DFT results

| Compound | Space group | Case | Method | Remark | Result | observed |
|---|---|---|---|---|---|---|
| Ga3AlSb4 | No. 115 | neutral interstitial F atom, 32-site supercell | DFT (r2SCAN) | - | largest host-atom relaxation distance 0.883 Å | - |
| (100)-oriented In4GaP2As3 surface | No. 5 | film thickness 18.7 Å | HISS | - | ionization energy 5.1 eV | - |
| ZrTiTe4 | No. 10 | Ge substitutional on Te (next to 1 Ti and 2 Zr), 1 out of 16 | PET-MAD-S 1.6 (machine-learned potential) | doubtful: it includes the strain energy of another functional's geometry | substitutional energy 2.4 eV | - |
| (10-10)-oriented YRuCo2Ga4 surface | No. 166 | film thickness 3.5 Å | DFT-LDA | - | net spin moment 0.2 μB per atom | - |
| demicheleite-(Cl) (bismuth sulfochloride) | - | Mg substitutional on Bi, dopant: Mg, 25% | DD-r²SCANH | - | calculated widest band gap in the vicinity of the Fermi level 1.365 eV; calculated occupied-unoccupied gap 0.993 eV; total spin moment ms of the cell 1 μ_B; highest spin magnetic moment among all atomic sites 0.443 μ_B | undoped BiSCl (Pnma): band gap 1.89 eV (experimental value quoted from Springer Materials) |
| (100)-oriented SrYSe2F surface | No. 129 | film thickness 8.1 Å | mBEEF | - | ionization energy 5.1 eV | - |
| (001)-oriented LaBiO4 surface | No. 15 | film thickness 10.3 Å | BLYP | - | calculated smallest direct gap 0.987 eV | - |
| MnNi5 | - | slab cut parallel to the (10-10) plane, approximately 7 Å in thickness, {11-20}-oriented in the parent hexagonal frame, platinum in place of the outermost nickel | hybrid DFT (HSE06) | - | electronic density of states near the Fermi level (within about 0.2 eV) 0.301 states/eV per atom; spin polarisation of the electronic states near the Fermi level -30.38 %; highest spin magnetic moment among all atomic sites 4.020 μ_B | - |
| (110)-oriented Ca2Cr3O8 surface | No. 12 | film thickness 10.2 Å | DFT (r2SCAN) | - | net spin moment 0.5 μB per atom | - |
| Ba2SrReO6 | C2/m | neutral Ba vacancy, 30-atom cell, from the pure elements | DFT (PBEsol) | - | E_form 3.3 eV | - |
| demicheleite-(Br) (bismuth sulfobromide) | - | Se substitutional on Br, 1 out of 8 | rev-vdW-DF2 | - | total spin moment ms of the cell 0.998 μ_B; highest spin magnetic moment among all atomic sites 0.419 μ_B | - |
| (11-20)-oriented calcium stannate surface | No. 148 | film thickness 5.5 Å | BLYP | - | EA 3.2 eV | - |
| (100)-oriented BaMgGaSn2 surface | No. 119 | film thickness 4.7 Å | DFT (r2SCAN) | - | mean NN distance 2.977 Å; film thickness (nucleus to nucleus) 3.459 Å; shortest interatomic distance 2.840 Å | - |
| AlRh7Ni6Ag2 | No. 121 | - | DFT (PBEsol) | - | formation enthalpy 0.0 eV/atom | - |
| In8AsP2Sb5 | No. 8 | - | hybrid DFT (HSE06) | - | calculated E_gap 0.0 eV | - |
| CdAs2 | I4122 | Pd substituting for Cd, 1 in 16 | DFT-LDA | doubtful: it includes the strain energy of another functional's geometry | substitutional energy 0.8 eV | - |
| Rb2Zn2OS2 | No. 12 | neutral S-site vacancy, relative to the pure elements, supercell of 28 atoms | hybrid DFT (HSE06) | doubtful: it includes the strain energy of another functional's geometry | E_form 3.7 eV | - |
| sodalite-type tetracalcium trialuminate | - | Sb substitutional on Ca, 1 out of 8 | DFT (PBEsol) | - | total spin moment ms of the cell 1 μ_B; highest spin magnetic moment among all atomic sites 0.217 μ_B | - |
| ZrCu7Al5 | No. 8 | - | hybrid DFT (HSE06) | - | electronic density of states near the Fermi level (within about 0.4 eV) 0.226 states/eV per atom | - |
| MgAg2SnSe4 | No. 82 | Ga substitutional on Sn, 1 out of 4 | LDA+SOC | - | calculated occupied-unoccupied gap 0.000 eV | - |
| CsRbHgSn | Amm2 | neutral Cs vacancy, 32-atom cell, from the pure elements | DFT (PBEsol) | - | E_form 1.1 eV | - |
| MgCd3ZnTe5 | No. 8 | neutral Zn on the Cd site (site 1 of 3), 30-site supercell | DFT (r2SCAN) | - | avg. 1NN radial relaxation around the defect (+ outward, − inward) -0.145 Å; largest host-atom relaxation distance 0.175 Å | - |
| Fe2STe | No. 99 | - | r²SCAN+D3(BJ) | - | electronic density of states near the Fermi level (within about 0.4 eV) 0.697 states/eV per atom | - |
| TaNb3W2C3 | No. 156 | neutral W on the Ta site, relative to the pure elements, supercell of 36 atoms | hybrid DFT (HSE06) | doubtful: it includes the strain energy of another functional's geometry | E_form 1.2 eV | - |
| Nb2AsP | No. 5 | Bi substitutional on P (site 2 of 2), 1 out of 9 | r²SCAN+SOC | - | substitutional energy 3.6 eV | - |
| Rh2Pt7 | P-31m | - | vdW-DF | - | electronic density of states near the Fermi level (within about 0.4 eV) 1.599 states/eV per atom | - |
| MnAuO3 | No. 11 | neutral O-site vacancy (next to 1 Au and 2 Mn), 30-site supercell | r²SCAN+rVV10 | not the ground state | total spin moment ms of the cell 24 μ_B; highest spin magnetic moment among all atomic sites 3.459 μ_B | - |
| Ca4MgTe4S | Immm | - | SevenNet-0 (machine-learned potential) | doubtful: the cell and its end members may not have kept one structure | energy of mixing ΔE_mix (reference states: Ca4MgS5 and Ca4MgTe5, both in space group Immm) 31.35 meV per atom | - |
| MgBeGe2P4 | No. 82 | - | PET-OMat-S (machine-learned potential) | - | compression modulus 71 GPa | - |
| (101)-oriented RaZnPF surface | No. 129 | film thickness 7.6 Å | HSEsol+SOC | - | calculated smallest direct gap 1.784 eV | - |
| (11-20)-oriented AuInSb surface | No. 156 | film thickness 10.1 Å | DFT (PBEsol) | - | surface energy per unit area 0.7 J/m^2 | - |
| Hf3SiN | No. 63 | - | DFT (r2SCAN) | - | electronic density of states near the Fermi level (within about 0.2 eV) 0.373 states/eV per atom | - |